{"compound": "BaCu2O2", "space_group": "I41/amd", "method": "r2SCAN meta-GGA", "remark": "doubtful", "lattice parameter c [angstrom]": 10.06, "smallest first-neighbour distance of barium [angstrom]": 2.626, "measured": "a = 5.722, c = 10.064 Å (diffraction)"}
{"compound": "V2H", "space_group": "I41/amd, No. 141", "system": "+2% biaxial strain in the (100) plane", "method": "GGA-PBE", "lattice parameter c [angstrom]": 6.828, "crystal density [g/cm3]": 5.770, "⟨dNN⟩ [angstrom]": 1.834, "smallest first-neighbour distance of hydrogen [angstrom]": 1.833, "longest H–neighbour distance in the first coordination sphere [angstrom]": 1.835, "out-of-plane strain normal to (100) [%]": -1.637, "measured": "unstrained V2H (β1, tetragonal, I41/amd): a = 6.001, c = 6.619 Å"}
{"compound": "BaSrZrNbO6", "space_group": "P4mm, No. 99", "system": "+2.4% biaxial strain in the (100) plane", "method": "GGA-PBE", "lattice parameter c [angstrom]": 8.512, "crystal density [g/cm3]": 5.660, "⟨dNN⟩ [angstrom]": 2.244, "smallest first-neighbour distance of strontium [angstrom]": 2.898, "out-of-plane strain normal to (100) [%]": -1.223}
{"compound": "tetragonal LaVO4", "space_group": "I41/amd", "system": "-1% biaxial strain in the (100) plane", "method": "GGA-PBE", "lattice parameter c [angstrom]": 6.500, "crystal density [g/cm3]": 4.592, "⟨dNN⟩ [angstrom]": 1.845, "smallest first-neighbour distance of vanadium [angstrom]": 1.721, "longest V–neighbour distance in the first coordination sphere [angstrom]": 1.724, "out-of-plane strain normal to (100) [%]": 0.601, "measured": "unstrained LaVO4 (I41/amd): a = 7.457, c = 6.548 Å (powder)"}